Cohesive energy: calculated and measured

### MgAl2O4 spinel (Fd-3m)
| source | value | notes |
|---|---|---|
| AFQMC on cohesion (with the RPA's size correction) | 6.16 eV/atom | calculated |
| r2SCAN+rVV10 | 6.26 eV/atom | calculated |
| diffusion Monte Carlo on cohesion (with LDA's fixed nodes) | 6.09 eV/atom | calculated |
| r2SCAN | 6.15 eV/atom | calculated |
| PBE | 5.93 eV/atom | calculated |
| lab | 6.101 eV per atom | - |

### cubic AlAs
| source | value | notes |
|---|---|---|
| PBE | 3.69 eV/atom | calculated |
| RPA, on the r2SCAN structure | 3.69 eV/atom | calculated |
| r2SCAN | 3.86 eV/atom | calculated |
| AFQMC, on the r2SCAN structure | 3.9 eV/atom | calculated |
| AFQMC | 3.885 eV/atom | calculated |
| lab | 3.82 eV per atom | with the zero-point energy taken out |
| lab | 179 kcal/mol, or 3.88 eV per atom | zincblende |
| lab | 774 kJ/mol, or 4.01 eV per atom | zincblende, 298 K, atomization enthalpy from thermochemical data |
| lab | 178 kcal/mol, or 3.86 eV per atom | - |

### TiS2 (P-3m1)
| source | value | notes |
|---|---|---|
| r2SCAN | 5.03 eV/atom | calculated |
| PBE | 5.1 eV/atom | calculated |
| the RPA on formation and cohesion (on r2SCAN's orbitals) | 4.75 eV/atom | calculated |
| lab | 4.94 eV per atom | heats of formation |
| lab | 326.2 kcal/mol, or 4.715 eV per atom | CdI2 type |

### anhydrite (CaSO4) (Cmcm)
| source | value | notes |
|---|---|---|
| r2SCAN | 5.13 eV/atom | calculated |
| r2SCAN+rVV10 | 5.23 eV/atom | calculated |
| lab | 2887.8 kJ/mol, or 4.9883 eV per atom | 298 K, standard enthalpy of atomisation |

### galena (PbS) (Fm-3m)
| source | value | notes |
|---|---|---|
| r2SCAN+rVV10 | 3.76 eV/atom | calculated |
| RPA, on the r2SCAN+rVV10 structure | 3.51 eV/atom | calculated |
| AFQMC on cohesion (with the RPA's size correction) | 3.776 eV/atom | calculated |
| PBE | 3.55 eV/atom | calculated |
| r2SCAN | 3.55 eV/atom | calculated |
| lab | 574.2 kJ/mol, or 2.976 eV per atom | standard enthalpy of atomisation at 298 K |
| lab | 135.9 kcal/mol, or 2.947 eV per atom | NaCl type |

### rock-salt MgS (Fm-3m)
| source | value | notes |
|---|---|---|
| the RPA on formation and cohesion (on r2SCAN's orbitals) | 3.81 eV/atom | calculated |
| PBE | 3.72 eV/atom | calculated |
| AFQMC on cohesion (with the RPA's size correction) | 4.02 eV/atom | calculated |
| r2SCAN | 4.01 eV/atom | calculated |
| the RPA on formation and cohesion (on PBEsol's orbitals) | 3.74 eV/atom | calculated |
| lab | 185 kcal/mol, or 4.01 eV per atom | 298 K |

### P4O6 (P21/m)
| source | value | notes |
|---|---|---|
| r2SCAN+rVV10 | 4.75 eV/atom | calculated |
| lab | 4393.7 kJ/mol, or 4.5538 eV per atom | enthalpy of atomisation at 298.15 K |

### orthorhombic YF3 (Pnma)
| source | value | notes |
|---|---|---|
| r2SCAN | 6.18 eV/atom | calculated |
| diffusion Monte Carlo, on the r2SCAN structure | 6.3 eV/atom | calculated |
| RPA, on the r2SCAN structure | 6.02 eV/atom | calculated |
| r2SCAN+rVV10 | 6.29 eV/atom | calculated |
| lab | 6.14 eV per atom | heats of formation |

### SiI4 (Pa-3)
| source | value | notes |
|---|---|---|
| diffusion Monte Carlo, on the r2SCAN+rVV10 structure | 2.47 eV/atom | calculated |
| r2SCAN | 2.37 eV/atom | calculated |
| r2SCAN+rVV10 | 2.53 eV/atom | calculated |
| diffusion Monte Carlo on cohesion (with LDA's fixed nodes) | 2.43 eV/atom | calculated |
| lab | 2.18 eV per atom | heats of formation |

### Au (Fm-3m)
| source | value | notes |
|---|---|---|
| PBE | 3.05 eV/atom | calculated |
| r2SCAN+rVV10 | 3.81 eV/atom | calculated |
| r2SCAN | 3.42 eV/atom | calculated |
| lab | 368 kJ/mol, or 3.81 eV per atom | heat of sublimation |

### rock-salt NaBr (Fm-3m)
| source | value | notes |
|---|---|---|
| r2SCAN+rVV10 | 3.11 eV/atom | calculated |
| AFQMC, on the r2SCAN+rVV10 structure | 3.1 eV/atom | calculated |
| diffusion Monte Carlo, on the r2SCAN+rVV10 structure | 3.09 eV/atom | calculated |
| r2SCAN | 3.01 eV/atom | calculated |
| PBE | 2.81 eV/atom | calculated |
| lab | 3 eV per atom | NaCl type |
| lab | 138.6 kcal/mol, or 3.005 eV per atom | - |
| lab | 3.05 eV per atom | from formation heats |

### millerite (NiS)
| source | value | notes |
|---|---|---|
| r2SCAN | 4.26 eV/atom | calculated |
| PBE | 4.28 eV/atom | calculated |
| r2SCAN+rVV10 | 4.47 eV/atom | calculated |
| RPA, on the r2SCAN structure | 3.87 eV/atom | calculated |
| lab | 4.12 eV per atom | millerite |